Simulation summary

| Crystal | Symmetry | Case | Functional | Remark | Average volume per atom [Å³/atom] | observed |
|---|---|---|---|---|---|---|
| monoclinic NbTiGeSi3 | C2, #5 | - | r2SCAN+D3(BJ) | - | 14.4 | - |
| rhombohedral Cu6TeSe6 | R-3m, #166 | - | r2SCAN | - | 21.0 | - |
| LaCoPtAs2 | I-4m2 | - | r2SCAN | doubtful | 19.1 | - |
| monoclinic Mg5NbO6 | C2/m, #12 | - | AM05 | - | 10.0 | - |
| rhombohedral SrRuCdH6 | R3m, #160 | - | OFR2 | - | 10.9 | - |
| tetragonal BaSc2Ag3 | P4/mmm, #123 | - | PBEsol | - | 22.7 | - |
| trigonal K3ClBr2 | P-3m1, #164 | - | PET-MAD-S 1.6 (machine-learned potential) | - | 34.3 | - |
| RbNaHgF6 | P312 | - | HSE06 | - | 19.9 | - |
| hexagonal Zn3Al | P63/mmc, #194 | - | PET-OMat-S (machine-learned potential) | - | 15.7 | - |
| Ru6GeSi2 | P-62m | - | PBEsol | - | 13.5 | - |
| monoclinic RbO3 | P21, #4 | - | r2SCAN+rVV10 | - | 16.2 | - |
| monoclinic NbAs2 | C2/m, #12 | biaxially strained by +1.5% in the (001) plane | r2SCAN | - | 18.6 | unstrained NbAs2 (C2/m): volume 18.01 Å³/atom (295 K, diffraction) |
| triclinic Ba3Hf3Sb2P4 | P-1, #2 | - | PET-MAD-S 1.6 (machine-learned potential) | - | 26.9 | - |
| tetragonal Mo2Ag2Cu | I4mm, #107 | uniaxial strain ε = +0.8% along [001] | MACE-MPA-0 (machine-learned potential) | - | 15.7 | - |
| chalcopyrite AgGaS2 | I-42d, #122 | - | PBEsol | - | 20.9 | volume 21.30 Å³/atom (diffraction) |
| Ba4As | Pm-3m | - | LAK | - | 58.3 | - |